DFT results

[PET-MAD-S 1.6 (machine-learned potential)] trigonal Al3 In1 P2 Sb2 (P3m1), +0.5% uniaxial strain along [1-100]: strain energy Es = 0.155 meV per atom, uniaxial stress (tension positive) = 0.399 GPa
[r2SCAN+D3(BJ)-ATM] orthorhombic As1 Au2 Cs4 P1 (Amm2) (remark: doubtful): mean electronic dielectric constant ε∞ = 6.307, static refractive index n(0) averaged over directions = 2.511
[PBEsol] cubic Mo3 Nb1 (Fm-3m): volume = 15.8 Å3/atom
[revTPSS] monoclinic Al1 Cd1 Cu1 S3 (Cm), -1% biaxial strain in the (001) plane: computed E_gap = 0.79 eV
[PET-OMAD-S (machine-learned potential)] rock-salt zirconium(III) nitride, -1.5% uniaxial strain along [111]: volume = 11.7 Å3/atom [measured: unstrained ZrN (Fm-3m): volume 11.99 Å³/atom (diffraction)]
[HLE16] NaCd2InSe4 (I-42m): mean electronic dielectric constant ε∞ = 4.618, static refractive index n(0) averaged over directions = 2.149
[PBEsol] LiCuO (I4/mmm) (remark: without LO-TO splitting): top zone-centre optical mode = 614 cm^-1
[rev-vdW-DF2] rhombohedral K1 Rh1 Se2 (R3m): volume = 23.4 Å3/atom
[r2SCAN+rVV10] trigonal Pt2 S2 Te4 Zr1 (P3m1), +2.25% biaxial strain in the (0001) plane: relative change in the (0001) interplanar spacing = -2.655 %
[vdW-DF3-opt2] monoclinic La2Hf2O7 (LHO) (C2/m): volume = 18.0 Å3/atom
[HSE06] tetragonal C1 Sn1 Sr1 (P4/nmm) (remark: without LO-TO splitting): top zone-centre optical mode = 716 cm^-1
[PBEsol] tetragonal B1 Co1 La1 N1 (P4/nmm) (remark: without LO-TO splitting): top zone-centre optical mode = 922 cm^-1
[PET-OMat-S+D3(BJ) (machine-learned potential)] BeZn7S5Se3 (P3m1) (remark: without LO-TO splitting): top zone-centre optical mode = 588 cm^-1
[SevenNet-0 (machine-learned potential)] tetragonal Pd2 Ta3 (I4/mmm): lowest Γ-point phonon frequency excluding acoustic modes (imaginary reported as negative) = 75.77 cm^-1
[HSE06] orthorhombic Nb1 W3 (Immm) (remark: without LO-TO splitting): top zone-centre optical mode = 270 cm^-1
[AK13] Be4Mg3Se2Te5 (R3m): electron effective mass = 0.44 m₀